First-principles data

DFT (r2SCAN) predicts that orthorhombic Zn$_2$HgSeTe$_2$ in Imm2 (+1% strain applied along the [010] axis) has a volume of 28.9 Å^3/atom.
DFT (PBEsol) predicts that Rb2Ag2SeTe in P-6m2 has a heat of formation of -0.62 eV atom⁻¹.
hybrid DFT (HSE06) gives trigonal AlSc$_2$N$_3$ in P-3m1 (-0.5% isotropic strain within the (0001) plane) a theoretical smallest direct gap of 3.021 eV.
DFT (r2SCAN) predicts that triclinic HgNa$_2$GeTeSSe$_2$ in P1 has a volume of 27.4 Å^3/atom.
rVV10 gives tetragonal Pt$_2$TiYCa in I-4m2 a DOS within ~0.2 eV of E$_F$ of 0.843 states/eV per atom.
MACE-MPA-0 (machine-learned potential) gives ScAlN2 in C2/m a heat of formation of -1.49 eV atom⁻¹.
hybrid DFT (HSE06) predicts that MgCdPd3Si in R3m has a DOS within ~0.2 eV of E$_F$ of 0.143 states/eV per atom, a G$_{Hill}$ of 51.48 GPa, a polycrystalline Young's modulus (Hill) of 136.4 GPa, an elastic modulus C$_{11}$ of 201.4 GPa, an elastic modulus C$_{12}$ of 89.01 GPa and an elastic modulus C$_{13}$ of 85.46 GPa.
DFT (PBEsol) predicts that NaCl-type cadmium(II) sulfide (+0.5% isotropic strain within the (110) plane) has a volume of 19.9 Å^3/atom. In the lab, unstrained CdS (F-43m) shows a volume of 24.81 Å³/atom (diffraction).